First-principles data

Q: What does PW91 give for CsNa2 (space group P63/mmc)?
A: The calculated band gap is 0.00 eV.

Q: What does DFT-PBEsol give for Ni$_{2}$NBr (space group P3m1) (at 5 GPa)?
A: The volume is 13.2 Å³ per atom.

Task: estimate the DFT-PBEsol result for AlF$_{3}$ (space group Pm$\bar{3}$m) (+2% biaxial strain in the (001) plane).
Answer: volume 12.1 Å³ per atom
As measured, unstrained AlF3 (R-3c) has a volume of 10.90 Å³/atom (diffraction).

Q: What does MACE-MPA-0 (machine-learned potential) give for V2SeTe (space group C2/m)?
A: The energy of formation is -0.35 eV per atom.